{"formula": "hexagonal ZnS", "sg": "No. 186", "observed": "ZnS (zinc blende, F-43m): band gap 3.68 eV (direct, bulk)", "xc": "sX-LDA", "calculated smallest direct gap [eV]": 3.100}
{"formula": "tetragonal BeHgGe2P4", "sg": "No. 82", "xc": "MACE-MPA-0 (machine-learned potential)", "formation energy [eV per atom]": -0.10}
{"formula": "monoclinic ScSb2Se4Br", "sg": "No. 12", "xc": "DFT-PBEsol", "bulk modulus [GPa]": 25}
{"formula": "tetragonal ZrPd5Ga", "sg": "No. 123", "xc": "SevenNet-0 (machine-learned potential)", "lowest optical phonon at the zone centre (negative if imaginary) [cm⁻¹]": 79.90}
{"formula": "Cs2Na2MgZnO4", "sg": "C2", "xc": "r2SCAN-L", "remark": "doubtful", "hole mass (harmonic mean over directions) [m_e]": 2.167}
{"formula": "rhombohedral La2TeH4", "sg": "No. 166", "xc": "DFT (r2SCAN)", "lowest optical phonon at the zone centre (negative if imaginary) [cm⁻¹]": 80.60}
{"formula": "D019 MoIr3", "case": "+1.5% biaxial (0001) strain at constant perpendicular cell length", "xc": "r2SCAN-L", "density of states within about 0.2 eV of the Fermi level [states/eV per atom]": 0.680, "energy relative to the unstrained cell [meV/atom]": 14.43, "mean in-plane stress, positive in tension [GPa]": 10.69}
{"formula": "rhombohedral ordered Sc0.2Ga0.4Al0.4N", "sg": "No. 160", "case": "-0.5% isotropic strain within the (0001) plane", "xc": "evGW0@r2SCAN", "calculated smallest direct gap [eV]": 3.986}
{"formula": "orthorhombic Ca2HgF6", "sg": "No. 71", "case": "+2.4% biaxial (001) strain at constant perpendicular cell length", "xc": "DFT (r2SCAN)", "static dielectric constant": 9.8}
{"formula": "orthorhombic CuSbS", "sg": "No. 31", "xc": "DFT (LDA)", "calculated band gap [eV]": 0.00}
{"formula": "trigonal Al3AsSb2", "sg": "No. 156", "xc": "DFT (r2SCAN)", "elastic constant C13 [GPa]": 31.06, "elastic constant C33 [GPa]": 123.7, "elastic constant C44 [GPa]": 31.32, "Poisson's ratio (Hill average)": 0.256, "Vickers hardness (empirical estimate) [GPa]": 5.334, "longitudinal speed of sound in a polycrystal [km/s]": 5.154}
{"formula": "trigonal MgCdZnO3", "sg": "No. 164", "case": "uniaxial strain ε = -1% along [0001]", "xc": "DFT-PBEsol", "remark": "doubtful", "mean electronic relative permittivity": 5.061, "long-wavelength refractive index (mean over directions)": 2.250}
{"formula": "tetragonal BaLiMg2", "sg": "No. 123", "xc": "hybrid DFT (HSE06)", "volume [Å³ per atom]": 34.0}
{"formula": "rhombohedral Mg2Pb3", "sg": "No. 166", "case": "under +1.2% shear between [0001] and [11-20]", "xc": "PET-OMAD-S (machine-learned potential)", "lowest optical phonon at the zone centre (negative if imaginary) [cm⁻¹]": 13.08}
{"formula": "triclinic ordered CuIn0.5Al0.5SSe", "sg": "No. 1", "xc": "hybrid DFT (HSE06)", "lattice constant a [Å]": 5.587, "lattice constant b [Å]": 5.590, "lattice constant c [Å]": 6.793, "density [g/cm³]": 4.706, "mean distance to the nearest neighbour [Å]": 2.346}
{"formula": "trigonal Na2SrSe2", "sg": "No. 164", "xc": "hybrid DFT (HSE06)", "volume [Å³ per atom]": 27.8}
{"formula": "MnFeB2", "sg": "Amm2", "case": "+4.5% biaxial strain in the (001) plane", "xc": "MACE-MPA-0 (machine-learned potential)", "volume [Å³ per atom]": 8.3}
{"formula": "tetragonal Hf3C2N", "sg": "No. 139", "xc": "HISS", "lowest optical phonon at the zone centre (negative if imaginary) [cm⁻¹]": 141.7}
{"formula": "LaCoPoO6", "sg": "P312", "case": "+1.5% biaxial strain in the (0001) plane", "xc": "DFT-PBEsol", "lowest optical phonon at the zone centre (negative if imaginary) [cm⁻¹]": 106.9}
{"formula": "rhombohedral TiSiC2", "sg": "No. 160", "xc": "HSEsol", "calculated band gap [eV]": 2.06}
{"formula": "BaIrH6", "sg": "R-3m", "xc": "hybrid DFT (HSE06)", "calculated band gap [eV]": 0.00}
{"formula": "MgB2C2", "sg": "Pnnm", "case": "+5.4% shear strain between [010] and [001]", "xc": "SCAN0", "calculated smallest direct gap [eV]": 3.482}
{"formula": "cubic Ag3NbSe4", "sg": "No. 215", "xc": "AM05", "formation energy [eV per atom]": -0.41}
{"formula": "monoclinic SrCa2PbTe2Se2", "sg": "No. 10", "xc": "PET-MAD-S 1.6 (machine-learned potential)", "volume [Å³ per atom]": 31.4}
{"formula": "CdGePBi", "sg": "I212121", "xc": "DFT (LDA)", "bulk modulus [GPa]": 54}
{"formula": "SrNbNO2", "sg": "P4mm", "case": "on the lattice of BaNbNO2", "xc": "HSE06+BSE", "binding energy of the lowest direct exciton [eV]": 0.364, "refractive index at 589 nm with excitons": 2.327}
{"formula": "cubic Nb3Ru", "sg": "No. 225", "case": "15 GPa", "xc": "CHGNet 0.3.0 (machine-learned potential)", "volume [Å³ per atom]": 16.0}
{"formula": "rhombohedral ordered Ga0.4Al0.6P0.6As0.4", "sg": "No. 160", "case": "-1% isotropic strain within the (0001) plane", "xc": "DFT (r2SCAN)", "lattice constant a [Å]": 3.886, "lattice constant c [Å]": 48.29, "density [g/cm³]": 3.653, "mean distance to the nearest neighbour [Å]": 2.381, "shortest distance from P to its first shell of neighbours [Å]": 2.362, "longest distance from P to its first shell of neighbours [Å]": 2.376}
{"formula": "orthorhombic Ag2Au", "sg": "No. 71", "xc": "DFT-PBEsol", "electron-phonon coupling constant λ": 0.132, "electrons' mean free path at 300 K [nm]": 44.79}
{"formula": "trigonal RbPbIrH6", "sg": "No. 156", "xc": "DFT (LDA)", "static dielectric constant": 24.3}
{"formula": "orthorhombic MnPt", "sg": "No. 51", "observed": "MnPt (P4/mmm): ordered moment 4.3 μB (powder, for Mn, 295 K, neutron diffraction)", "xc": "hybrid DFT (HSE06)", "density of states within about 0.4 eV of the Fermi level [states/eV per atom]": 0.271, "highest zone-centre vibration of the computed cell [cm⁻¹]": 243.2, "largest spin moment on one atom [μB]": 4.410}
{"formula": "orthorhombic Si4C3Ge", "sg": "No. 25", "case": "+1% isotropic strain within the (001) plane", "xc": "DFT-PBEsol", "remark": "doubtful", "energy relative to the unstrained cell [meV/atom]": 2.242}